Simulation summary

## gallium phosphide (GaP) [R3̄m], under biaxial strain of -1.6% in the (101̄0) plane
PBE results
lowest optical phonon at the zone centre (negative if imaginary): 67.57 cm⁻¹

## Li2SbNbO6 [R-3], +1.5% uniaxial strain along [0001], other dimensions held
PBEsol results
mean distance to the nearest neighbour: 1.984 Å
shortest distance from Li to its first shell of neighbours: 1.985 Å
longest distance from Li to its first shell of neighbours: 1.985 Å

## iridium molybdenum oxide (IrMoO₄) [Cmmm]
LDA results
remark: not the ground state
density of states at the Fermi level: 0.526 states/eV per atom
largest spin moment on one atom: 0.000 μB

## indium gallium antimonide (In₃GaSb₄) [R3m]
PET-OMAD-S (machine-learned potential) results
lowest optical phonon at the zone centre (negative if imaginary): 28.84 cm⁻¹

## lead tin selenide (Pb₄SnSe₅) [R3̄m], under biaxial strain of -1% in the (0001) plane
PBEsol results
strain normal to the (0001) plane: 1.076 %

## WMoB4 [P-3m1], -1.2% biaxial strain in the (0001) plane
PBE results
density of states within about 0.4 eV of the Fermi level: 0.290 states/eV per atom

## Sc₂Ge₂O₅ [P3̄m1]
r²SCAN results
computed band gap: 1.16 eV

## Ga₃As₂Sb [P3m1]
PET-MAD-S 1.6 (machine-learned potential) results
volume: 24.8 Å³/atom

## MoSiC₂ [P3m1]
PET-OMat-S (machine-learned potential) results
shear modulus (Hill average): 62.89 GPa
Young's modulus (Hill average): 171.4 GPa
elastic constant C11: 318.2 GPa
elastic constant C12: 128.3 GPa
elastic constant C13: 142.3 GPa
elastic constant C33: 440.7 GPa

## hcp Mg, at 1.5 GPa
MEAM (force field) results
volume: 22.3 Å³/atom
measured: Mg (P63/mmc) at ambient pressure: volume 23.79 Å³/atom (diffraction)

## PbSnSSe, 2D sheet, +1.5% in-plane biaxial strain
LDA results
mean distance to the nearest neighbour: 2.658 Å
height between the outermost atoms: 2.763 Å
shortest distance from S to its first shell of neighbours: 2.630 Å
longest distance from S to its first shell of neighbours: 2.733 Å

## LaCu₂ intermetallic [P6/mmm]
LDA results
remark: without LO-TO splitting
highest zone-center phonon frequency: 199 cm-1

## indium gallium selenide (InGa₃Se₄) [P3m1]
r2SCAN+D3(BJ) results
volume: 25.6 Å³/atom

## MnGeO4 [Cmmm], +1% biaxial strain in the (001) plane
PBEsol+U results
net magnetic moment: 0.00 μB/atom

## hafnium zirconium oxide (HfZrO₄) [P4̄m2]
PBEsol results
remark: without LO-TO splitting
highest zone-center phonon frequency: 656 cm-1

## Al₂In₄B₂Sb₃As₅ [P1]
PET-OMAD-S+D3(BJ) (machine-learned potential) results
lowest optical phonon at the zone centre (negative if imaginary): 36.19 cm⁻¹

## NbW3S8 [P-6m2]
GFN1-xTB (tight binding) results
density of states within about 0.4 eV of the Fermi level: 0.263 states/eV per atom
shear modulus (Hill average): 27.70 GPa
Young's modulus (Hill average): 72.06 GPa
elastic constant C11: 179.9 GPa
elastic constant C12: 41.00 GPa
elastic constant C13: 14.64 GPa

## FeCoNi intermetallic [P3m1], +2% [0001] uniaxial strain
PBEsol results
density of states within about 0.2 eV of the Fermi level: 1.219 states/eV per atom
mean Fermi velocity: 2.528 10⁵ m/s
spin polarisation near the Fermi level: -61.64 %
largest spin moment on one atom: 2.362 μB
energy relative to the unstrained cell: 4.053 meV/atom
uniaxial stress, positive in tension: 6.678 GPa

## NiO [R-3m]
PET-OMat-S (machine-learned potential) results
volume: 9.4 Å³/atom
measured: NiO (Fm-3m): volume 9.12 Å³/atom (diffraction)

## HfWN2 [P-3m1], +1% biaxial strain in the (10-10) plane, other dimensions held
PBEsol results
density of states within about 0.2 eV of the Fermi level: 0.215 states/eV per atom
mean Fermi velocity: 4.229 10⁵ m/s
energy relative to the unstrained cell: 5.221 meV/atom
mean in-plane stress, positive in tension: 7.921 GPa

## delafossite AlCuO₂ [R3̄m], (0001) plane strained biaxially by +1.6%, remaining dimensions unchanged
WC results
mean electron effective mass: 0.63 m_e

## Ge₂InSbTe₅ [P3̄m1]
r²SCAN results
computed band gap: 0.00 eV

## RuNi intermetallic [P4/mmm]
LDA results
volume: 11.6 Å³/atom

## potassium lutetium silver iodide (K₂LuAgI₆) [Fm3̄m]
PBEsol results
mean electron effective mass: 0.22 m_e